Simulation summary

## CdAl$_{4}$Sb$_{4}$S (space group R3m)
HSE06 results
calculated maximum gap around the Fermi energy: 1.334 eV
calculated energy separation between the highest filled and lowest empty states: 1.334 eV

## Mg$_{4}$Zn$_{3}$O$_{7}$ (space group Imm2), N$_{O}$ center (site 4 of 7), 7.14% N substitution
HSE06 results
calculated maximum gap around the Fermi energy: 1.945 eV
calculated energy separation between the highest filled and lowest empty states: 1.423 eV
M$_{tot}$ per cell: 1 μ_B
maximum site-projected spin moment: 0.557 μ_B

## Rb$_{4}$CuSi$_{2}$O$_{7}$ (space group P-1), neutral O$_{i}$ center, 28-atom host supercell
PBEsol results
remark: doubtful
calculated maximum gap around the Fermi energy: 1.372 eV

## Be$_{3}$Zn$_{4}$Te$_{7}$ (space group R3m), neutral Vac$_{Te}$ center (site 5 of 7), 42-atom host supercell
TASK results
calculated maximum gap around the Fermi energy: 1.778 eV
calculated energy separation between the highest filled and lowest empty states: 1.778 eV

## Sr$_{2}$Cu$_{2}$HfSe$_{5}$ (space group C2/m), Co$_{Cu}$ center, 16.7% Co substitution
GW (G₀W₀@r2SCAN) results
calculated maximum gap around the Fermi energy: 0.307 eV
calculated energy separation between the highest filled and lowest empty states: 0.307 eV

## Mg$_{2}$CdSn$_{3}$O$_{6}$ (space group P1)
rVV10 results
remark: doubtful: it relaxed to a cell whose proportions differ from the given one's by over 8%
calculated maximum gap around the Fermi energy: 1.296 eV
calculated energy separation between the highest filled and lowest empty states: 1.296 eV

## ordered Sc$_{0.125}$Ga$_{0.5}$Al$_{0.375}$N (space group Cm)
r2SCAN results
calculated maximum gap around the Fermi energy: 3.206 eV
calculated energy separation between the highest filled and lowest empty states: 3.206 eV

## ordered Hg$_{0.5}$Zn$_{0.5}$Te (space group P1)
DD-r2SCANH results
calculated maximum gap around the Fermi energy: 0.910 eV
calculated energy separation between the highest filled and lowest empty states: 0.910 eV

## ordered PtS$_{1.5}$Se$_{0.5}$, neutral Vac$_{S}$ center (site 1 of 3) in a sheet, 36-atom host supercell
HSE06 results
calculated maximum gap around the Fermi energy: 1.095 eV
calculated energy separation between the highest filled and lowest empty states: 1.095 eV

## InGaAlP$_{3}$ (space group P2$_{1}$), Hg$_{In}$ center, 1/8 substitution
LDA results
calculated maximum gap around the Fermi energy: 1.204 eV
calculated energy separation between the highest filled and lowest empty states: 0.000 eV

## HfSn$_{2}$S$_{6}$, Bi$_{Sn}$ center in a sheet, 1/8 substitution
LDA results
calculated maximum gap around the Fermi energy: 0.509 eV
calculated energy separation between the highest filled and lowest empty states: 0.000 eV

## RbFeS$_{2}$O$_{8}$ (space group P-3)
HSE06 results
remark: not the ground state
calculated maximum gap around the Fermi energy: 3.522 eV
calculated energy separation between the highest filled and lowest empty states: 3.522 eV
maximum site-projected spin moment: 4.297 μ_B

## ordered Ga$_{0.375}$Al$_{0.625}$As (space group Pm), neutral Vac$_{As}$ center (site 8 of 8), 32-atom host supercell
HSE06 results
remark: doubtful: the k-points may have missed a band edge, or a crossing of bands
calculated maximum gap around the Fermi energy: 0.855 eV

## MgCd2Zn3Te6 (space group Pm), neutral Te vacancy (site 2 of 6), 24-atom cell
r2SCAN results
calculated maximum gap around the Fermi energy: 0.625 eV
calculated energy separation between the highest filled and lowest empty states: 0.625 eV

## wakefieldite (yttrium orthovanadate), Cd$_{V}$ center, 1/6 substitution
DD-r2SCANH results
remark: doubtful
calculated maximum gap around the Fermi energy: 2.720 eV
measured: undoped YVO4 (I41/amd): band gap = 3.78 eV (optical absorption)

## ordered K$_{0.5}$Na$_{0.5}$MgBi (space group P4mm), Te$_{Bi}$ center (site 1 of 2), 1/8 substitution
BLYP results
calculated maximum gap around the Fermi energy: 0.356 eV
calculated energy separation between the highest filled and lowest empty states: 0.000 eV

## SrNi$_{2}$V$_{2}$O$_{8}$ (space group R-3), S$_{O}$ center (4-fold site), 1/32 substitution
PBEsol results
calculated maximum gap around the Fermi energy: 0.976 eV
calculated energy separation between the highest filled and lowest empty states: 0.976 eV

## Li$_{2}$PbGeSe$_{4}$ (space group I-42m), neutral Pb$_{Se}$ center, 32-atom host supercell
DD-RSH-CAM results
calculated maximum gap around the Fermi energy: 0.672 eV
calculated energy separation between the highest filled and lowest empty states: 0.672 eV

## PbSn$_{3}$S$_{4}$ (space group Pm)
r2SCAN+rVV10 results
calculated maximum gap around the Fermi energy: 0.689 eV
calculated energy separation between the highest filled and lowest empty states: 0.689 eV

## Ge$_{7}$S$_{2}$Se$_{4}$Te (space group R3m)
r2SCAN results
calculated maximum gap around the Fermi energy: 0.243 eV
calculated energy separation between the highest filled and lowest empty states: 0.243 eV

## ordered Mg$_{0.2}$Cd$_{0.8}$S$_{0.4}$Se$_{0.6}$ (space group Cm)
HSE06 results
calculated maximum gap around the Fermi energy: 1.806 eV
calculated energy separation between the highest filled and lowest empty states: 1.806 eV

## RbCdIrCl6 (space group P312)
HSE06 results
calculated maximum gap around the Fermi energy: 3.841 eV
calculated energy separation between the highest filled and lowest empty states: 3.841 eV

## GaAl$_{5}$As$_{6}$ (space group C222), Cd$_{Al}$ center (site 1 of 3), 1/10 substitution
HSE06 results
calculated maximum gap around the Fermi energy: 1.726 eV
calculated energy separation between the highest filled and lowest empty states: 0.000 eV

## ScIn$_{2}$N$_{3}$ (space group P-3m1)
r2SCAN0 results
calculated maximum gap around the Fermi energy: 3.289 eV
calculated energy separation between the highest filled and lowest empty states: 3.289 eV

## AgHg$_{2}$InS$_{4}$ (space group I-42m), Bi$_{Hg}$ center, 1/8 substitution
AM05 results
calculated maximum gap around the Fermi energy: 0.343 eV
calculated energy separation between the highest filled and lowest empty states: 0.000 eV

## FePS (space group P2$_{1}$/c)
N12-SX results
calculated maximum gap around the Fermi energy: 1.416 eV
calculated energy separation between the highest filled and lowest empty states: 1.416 eV
measured: band gap = 0.25 eV (arsenopyrite type, ceramic, thermal gap, from resistivity above 500 K, resistivity vs temperature)

## sodalite-type tetracalcium trialuminate, C$_{Al}$ center, 1/12 substitution
WC results
calculated maximum gap around the Fermi energy: 3.913 eV
calculated energy separation between the highest filled and lowest empty states: 0.000 eV

## chalcopyrite magnesium silicon arsenide
HSE06+SOC results
calculated maximum gap around the Fermi energy: 1.795 eV
calculated energy separation between the highest filled and lowest empty states: 1.795 eV
measured: band gap = 1.83 eV

## SrPb$_{2}$Te$_{3}$ (space group P-3m1)
HSE06 results
calculated maximum gap around the Fermi energy: 1.714 eV
calculated energy separation between the highest filled and lowest empty states: 1.714 eV

## NiO (nickel oxide) (space group R-3m), Mn$_{Ni}$ center, 1/14 substitution
DD-RSH-CAM results
calculated maximum gap around the Fermi energy: 3.512 eV
calculated energy separation between the highest filled and lowest empty states: 3.512 eV
M$_{tot}$ per cell: 3 μ_B
maximum site-projected spin moment: 4.399 μ_B
measured: undoped NiO (R-3m): band gap = 4.0 eV (powder, O K-edge x-ray emission and absorption)

## K2PdTe2 (space group C2/m)
HSE06 results
calculated maximum gap around the Fermi energy: 0.921 eV
calculated energy separation between the highest filled and lowest empty states: 0.921 eV

## CuGe$_{2}$P$_{3}$ (space group Cc), neutral Vac$_{P}$ center (site 3 of 3), 36-atom host supercell
HSE06 results
calculated maximum gap around the Fermi energy: 0.324 eV
calculated energy separation between the highest filled and lowest empty states: 0.000 eV
measured: undoped CuGe2P3 (phase not stated): band gap = 0.9 eV (298 K)